DFT results

r2SCAN+rVV10 run on CrMo₂N₄Ru (#156), P3m1-ordered, unlike-pair fraction 4% finished: mean atomic volume = 9.5 Å3/atom
r²SCAN run on BaPd₅ (#191) finished: mean atomic volume = 19.4 Å3/atom
LDA run on KBaP (F-43m) finished: mean atomic volume = 34.2 Å3/atom
PET-OMAD-S+D3(BJ) (machine-learned potential) run on Ba₂GeS₈SiSr₂ (#6) finished: mean atomic volume = 24.1 Å3/atom
PET-OMAD-S+D3(BJ) (machine-learned potential) run on Al₂Ca₂Te₅ (#164), biaxial ε_∥ = +1.6%, (0001) plane finished: mean atomic volume = 31.0 Å3/atom
MACE-MPA-0 (machine-learned potential) run on monoclinic O₃W (#14) finished: mean atomic volume = 14.4 Å3/atom; vs expt.: volume 13.22 Å³/atom (diffraction)
PBEsol run on NiO₃Pt₃S₅Sr (#8) finished: mean atomic volume = 19.5 Å3/atom
r²SCAN run on Cd₃MgSe₆Zn₂ (#8), biaxial ε_∥ = -1%, (001) plane finished: mean atomic volume = 26.1 Å3/atom
r²SCAN run on GaGeNi₆ (#123) finished: mean atomic volume = 11.1 Å3/atom
r²SCAN run on Ag8In3Bi (R3m) finished: mean atomic volume = 20.4 Å3/atom
PET-OMat-S+D3(BJ) (machine-learned potential) run on Se₂Zr (#166) finished: mean atomic volume = 25.1 Å3/atom
vdW-DF-cx run on zeta-C₃V₄ finished: mean atomic volume = 9.6 Å3/atom